Computed values

When LaNiGa2 (space group Cmmm) (at 6 GPa) is calculated with GGA-PBEsol, the density of states within about 0.2 eV of the Fermi level is 0.698 states/eV per atom. When TaVCN (space group R3m) is calculated with WC, the density of states within about 0.2 eV of the Fermi level is 0.416 states/eV per atom and the mean Fermi velocity is 4.723 10⁵ m/s. When PbGeSi (space group P3m1) is calculated with MACE-MPA-0 (machine-learned potential) (remark: without LO-TO splitting), the highest zone-center phonon is 359 cm⁻¹. We ran GGA-PBEsol on WZ InP (+2% biaxial strain in the (0001) plane) and found that its energy relative to the unstrained cell is 7.994 meV/atom and its mean in-plane stress, positive in tension is 2.685 GPa. We ran GGA-PBE on InGaAlAs3 (space group P3m1) and found that its volume is 25.6 Å³ per atom. We ran HSEsol on Sb6C5O5 (space group Cm) and found that its calculated smallest direct gap is 0.624 eV. We ran revPBE on Sr3VO4 (space group Pm-3m) and found that its calculated band gap is 1.23 eV. When PtSb (space group F-43m) is calculated with r²SCAN, the formation energy is -0.18 eV per atom. As measured, PtSb (P63/mmc) has a formation enthalpy of -105 kJ/mol (298.15 K, direct synthesis calorimetry). We ran PET-OMat-S (machine-learned potential) on La2MnTiO6 (space group Fm-3m) and found that its bulk modulus is 142 GPa. We ran GGA-PBE on m-HfO2 (-3% biaxial strain in the (100) plane) and found that its lattice constant a is 5.276 Å, its lattice constant b is 5.061 Å, its lattice constant c is 5.183 Å, its density is 10.25 g/cm³, its mean distance to the nearest neighbour is 2.077 Å and its longest distance from Hf to its first shell of neighbours is 2.227 Å. Experiment gives HfO2 (P21/c) a = 5.116, b = 5.172, c = 5.295 Å (on the paper's own axes). Experiment gives unstrained HfO2 (monoclinic, P21/c) a density of 10.3 g/cm³ (powder). We ran SevenNet-0 (machine-learned potential) on Ir5Co3Al8 (space group Amm2) (-1% biaxial strain in the (100) plane) and found that its energy relative to the unstrained cell is 0.888 meV/atom and its mean in-plane stress, positive in tension is -1.091 GPa. When Ca2Mg4AsBi3 (space group Cm) is calculated with PET-MAD-S 1.6+D3(BJ) (machine-learned potential), the volume is 27.8 Å³ per atom. We ran SevenNet-0 (machine-learned potential) on SnZn2CdO4 (space group Pm) and found that its formation energy is -1.23 eV per atom. We ran MACE-MPA-0+D3(BJ) (machine-learned potential) on ScSb3Se2Te4 (space group R3m) and found that its formation energy is -0.49 eV per atom. We ran PBE+D3(BJ) on S (space group P3121) (+2.25% biaxial strain in the (0001) plane) and found that its volume is 24.8 Å³ per atom. In the lab, unstrained S (Fddd) shows a volume of 25.76 Å³/atom (298 K, diffraction). We ran GGA-PBEsol on Cd4ZnTe5 (space group Cm) (-1% biaxial strain in the (001) plane) and found that its lattice constant a is 14.82 Å, its lattice constant b is 4.465 Å, its lattice constant c is 11.10 Å, its density is 5.936 g/cm³, its mean distance to the nearest neighbour is 2.723 Å and its shortest distance from Zn to its first shell of neighbours is 2.620 Å. When cubic perovskite RbMgF3 is calculated with GGA-PBEsol, the density is 4.137 g/cm³, the mean distance to the nearest neighbour is 2.198 Å, the lattice constant a is 4.060 Å and the mean distance from the Mg site to its 6 nearest neighbours is 2.030 Å. When InAlP2 (space group P-4m2) (+2.4% uniaxial strain along [001]) is calculated with PET-OMat-S+D3(BJ) (machine-learned potential), the volume is 22.9 Å³ per atom. When 4H-SiC (space group P63mc) (+2.25% biaxial strain in the (0001) plane) is calculated with PET-OMat-S (machine-learned potential), the energy relative to the unstrained cell is 18.13 meV/atom and the mean in-plane stress, positive in tension is 11.70 GPa. We ran GGA-PBE on MnCo2NiAl4 (space group Cmmm) and found that its calculated band gap is 0.00 eV. When a 2D sheet of CaCl2 (+3% uniaxial strain in its plane, at right angles to a shortest lattice vector, other dimensions held) is calculated with GGA-PBEsol, the ionization energy is 8.09 eV. When Sc2Ge2S5 (space group P-3m1) is calculated with LDA, the calculated band gap is 0.71 eV. When MgZnO2 (space group Pmn21) (at 10 GPa) is calculated with GGA-PBEsol, the longest distance from Zn to its first shell of neighbours is 1.956 Å and the change in volume is -6.367 %. When WFe (space group Cmmm) (-2.4% biaxial strain in the (001) plane) is calculated with EAM (force field), the volume is 13.4 Å³ per atom.